SiO2 [P6322, hexagonal] by PBEsol+D3(BJ) -> lowest optical phonon at the zone centre (negative if imaginary) -75.08 cm⁻¹
Nb2CN [P4/mmm, tetragonal] by GGA-PBEsol -> lattice constant a 3.118 Å, lattice constant c 4.420 Å, density 8.187 g/cm³, mean distance to the nearest neighbour 2.205 Å
Co2ZrSi2 [I4/mmm, tetragonal], -3% biaxial strain in the (001) plane by GGA-PBEsol -> lattice constant a 3.592 Å, lattice constant c 9.803 Å, density 6.965 g/cm³, mean distance to the nearest neighbour 2.320 Å, shortest distance from Co to its first shell of neighbours 2.200 Å, longest distance from Co to its first shell of neighbours 2.200 Å
SbVAs2I2 [P-6m2, hexagonal] by GGA-PBE -> density of states within about 0.2 eV of the Fermi level 0.610 states/eV per atom, spin polarisation near the Fermi level 34.59 %, largest spin moment on one atom 0.941 μB
GaInO3 [P63/mmc, hexagonal] by GGA-PBEsol -> volume 11.7 Å³ per atom [observed: volume = 11.42 Å³/atom (diffraction)]
CuIn2 [C2/m, monoclinic] by GGA-PBEsol -> volume 19.9 Å³ per atom
L12 Ni3Pd by EAM (force field) -> lowest optical phonon at the zone centre (negative if imaginary) 160.2 cm⁻¹
zinc-blende GaN [F-43m], +1.5% biaxial strain in the (001) plane by PBE+D3(BJ) -> theoretical band gap 1.39 eV [observed: unstrained GaN (zincblende, F-43m): band gap = 3.3 eV (0 K)]
cubic SrTiO3 [Pm-3m, cubic], +0.8% uniaxial strain along [110] by GGA-PBEsol -> energy relative to the unstrained cell 0.646 meV/atom, uniaxial stress, positive in tension 2.296 GPa
AuHg3 [Pm-3m, cubic] by GGA-PBE -> density of states within about 0.2 eV of the Fermi level 0.381 states/eV per atom
VRuNb2O8 [Immm], -1% biaxial strain in the (001) plane by GGA-PBEsol (remark: doubtful) -> longest distance from Ru to its first shell of neighbours 2.015 Å, strain normal to the (001) plane 0.449 %
Li2Ca [Fd-3m, cubic] by vdW-DF-cx -> energy of formation -0.03 eV per atom [observed: Li2Ca (P63/mmc): formation enthalpy = -8.1 kJ/mol (by solution calorimetry)]
VIr2NiSi4 [P4/mmm] by GGA-PBE -> energy of formation -0.34 eV per atom
TaTiCo6Al4 [Pmm2, orthorhombic], -1.5% biaxial strain in the (001) plane by GGA-PBE -> density of states within about 0.4 eV of the Fermi level 0.539 states/eV per atom, spin polarisation near the Fermi level 25.57 %, largest spin moment on one atom 0.606 μB, energy relative to the unstrained cell 4.986 meV/atom, mean in-plane stress, positive in tension -4.064 GPa
In3PSb2 [P3m1, trigonal] by GGA-PBE -> volume 33.5 Å³ per atom
ordered Sn0.25Ge0.25Si0.5O2 [Imm2, orthorhombic], at 15 GPa by GGA-PBEsol -> volume 8.9 Å³ per atom
ordered Mg0.125Zn0.875O [Cm, monoclinic], +1% uniaxial strain along [100] by GGA-PBEsol -> longest distance from Mg to its first shell of neighbours 1.980 Å, mean transverse strain -0.343 %
chalcopyrite CdSnAs2 [I-42d] by GGA-PBE -> shear modulus (Hill average) 22.12 GPa, Young's modulus (Hill average) 57.33 GPa, elastic constant C11 67.18 GPa, elastic constant C12 37.08 GPa, elastic constant C13 36.81 GPa, elastic constant C33 65.71 GPa [observed: Young's modulus = 75.3 GPa]
ordered Mg0.75Hg0.25F2 [C2/m, monoclinic] by WC -> energy of formation -3.10 eV per atom
Cs4NiAs2Cl12 [R-3m] by GGA-PBE -> largest spin moment on one atom 1.409 μB
Li2TaNbO6 [R-3], +1.5% biaxial strain in the (0001) plane by GGA-PBEsol -> mean electron mass 0.60 electron masses
TiSiO4 [F-43m, cubic], -0.75% biaxial strain in the (001) plane by SevenNet-0+D3(BJ) (machine-learned potential) -> energy relative to the unstrained cell 0.587 meV/atom, mean in-plane stress, positive in tension -0.604 GPa
PdNi3Si4 [Pm, monoclinic] by GGA-PBEsol -> lowest optical phonon at the zone centre (negative if imaginary) 134.1 cm⁻¹
GeHf5N8 [R-3m, rhombohedral] by GGA-PBE -> volume 12.9 Å³ per atom